Cs<sub>2</sub>LiTlCl<sub>6</sub> in No. 225, +1% biaxial strain in the (001) plane
functional: AM05
V/N: 29.1 Å^3/atom

Li<sub>2</sub>GeSe<sub>2</sub>Te in No. 44
functional: AM05
V/N: 25.8 Å^3/atom

Y<sub>2</sub>Si in No. 166
functional: r2SCAN
V/N: 30.2 Å^3/atom

Fe2Pd3Ni in C2/m
functional: r2SCAN
V/N: 13.5 Å^3/atom

titanite-type CaSi<sub>2</sub>O<sub>5</sub>
functional: rigid-ion Morse (force field)
V/N: 10.5 Å^3/atom
observed: volume 10.00 Å³/atom (diffraction)

V<sub>3</sub>WAl<sub>2</sub>C<sub>2</sub> in No. 156
functional: PBEsol
V/N: 12.1 Å^3/atom

Sc<sub>3</sub>S<sub>4</sub> in No. 139, -1.6% biaxial strain in the (100) plane
functional: PBEsol
V/N: 18.4 Å^3/atom

LiYTeSe in No. 160
functional: SevenNet-0+D3(BJ) (machine-learned potential)
V/N: 24.5 Å^3/atom

Ru<sub>4</sub>Zr<sub>3</sub>Ge in No. 229
functional: PET-OMat-S (machine-learned potential)
V/N: 16.5 Å^3/atom

Pt<sub>4</sub>AgTiCu<sub>4</sub> in No. 47, at 5 GPa
functional: EAM (force field)
V/N: 13.4 Å^3/atom

LaCuSb in P63/mmc
functional: N12
V/N: 23.6 Å^3/atom

PbSe<sub>2</sub> in No. 140, -0.75% uniaxial strain along [100]
functional: PET-OMAD-S (machine-learned potential)
V/N: 26.2 Å^3/atom

NbRh<sub>2</sub>Al<sub>3</sub> in No. 123
functional: PBEsol
V/N: 14.2 Å^3/atom

ordered Mg<sub>0.75</sub>Zn<sub>0.25</sub>O in No. 25, -1.5% biaxial strain in the (001) plane
functional: PET-OMat-S (machine-learned potential)
V/N: 11.3 Å^3/atom

velikite (Cu<sub>2</sub>HgSnS<sub>4</sub>), -0.8% uniaxial strain along [100]
functional: PBEsol
V/N: 20.8 Å^3/atom

CuS in P63mc, -1.2% biaxial strain in the (0001) plane
functional: r2SCAN
V/N: 17.0 Å^3/atom
observed: unstrained CuS (P63/mmc): volume 16.96 Å³/atom (295 K, diffraction)

CaMg2Sb2 in P-3m1
functional: LDA
V/N: 26.9 Å^3/atom
observed: volume 28.51 Å³/atom (diffraction)

HfZrGa in No. 194
functional: r2SCAN+rVV10
V/N: 19.3 Å^3/atom

RbCa<sub>2</sub>Cl<sub>5</sub> in No. 71
functional: PBEsol
V/N: 26.3 Å^3/atom

Mg2STe in R3m
functional: PET-MAD-S 1.6 (machine-learned potential)
V/N: 27.8 Å^3/atom

NaAgTe in No. 67
functional: PBEsol
V/N: 30.6 Å^3/atom

Cu4SSeTe2 in P3m1, +2% biaxial strain in the (10-10) plane
functional: r2SCAN
V/N: 21.7 Å^3/atom

BaSrMnTeO<sub>6</sub> in No. 216
functional: PBEsol
remark: not the ground state
V/N: 13.2 Å^3/atom

ZrTi<sub>2</sub>N in No. 12
functional: PET-MAD-S 1.6 (machine-learned potential)
V/N: 15.1 Å^3/atom

CsRbAgSb in No. 40, -1.5% biaxial strain in the (001) plane
functional: r2SCAN
V/N: 39.6 Å^3/atom

AlZn<sub>3</sub> in No. 166, +1.5% biaxial strain in the (0001) plane
functional: PET-OMat-S (machine-learned potential)
V/N: 15.6 Å^3/atom

Pb<sub>5</sub>SnS<sub>2</sub>Te<sub>4</sub> in No. 6
functional: r2SCAN+rVV10
V/N: 31.1 Å^3/atom

Sr<sub>2</sub>Ag<sub>2</sub>HfSe<sub>5</sub> in No. 12
functional: HSE06
V/N: 25.4 Å^3/atom

ordered Mg<sub>0.75</sub>Cd<sub>0.25</sub>O in No. 47, +0.75% uniaxial strain along [100]
functional: PET-MAD-S 1.6+D3(BJ) (machine-learned potential)
V/N: 10.3 Å^3/atom

AlPS<sub>4</sub> in No. 82, -2% biaxial strain in the (001) plane
functional: PET-OMAD-S (machine-learned potential)
V/N: 21.6 Å^3/atom
observed: unstrained AlPS4 (P222): volume 23.99 Å³/atom (diffraction)

In2P2S2Te5Se in P1, +0.5% uniaxial strain along [010]
functional: r2SCAN
V/N: 32.8 Å^3/atom

In<sub>2</sub>AlN<sub>3</sub> in No. 119, -0.75% biaxial strain in the (001) plane
functional: PET-OMat-S (machine-learned potential)
V/N: 14.0 Å^3/atom